crystal, space group, system, method, result, measured
TiSn2Se6, P-3m1, -, PBE+D3(BJ), lattice constant a 3.743 Å; lattice constant c 17.88 Å, -
NaLi3F4, Pm-3m, -, GGA-PBEsol, mean electronic relative permittivity 2.023; long-wavelength refractive index (mean over directions) 1.422; birefringence (extraordinary less ordinary index) 0.000, -
zinc oxide (10-10), -, 14.2-Å-thick slab, HSE06@PBE, ionization potential 7.36 eV, ionisation energy = 7.82 eV ((10-10) face)
iron(III) niobate, Cmmm, "neutral Nb vacancy defect, 36-atom host supercell", GGA-PBE, mean outward shift of the defect site's first shell of neighbours 0.206 Å; largest shift of a host atom 0.316 Å, -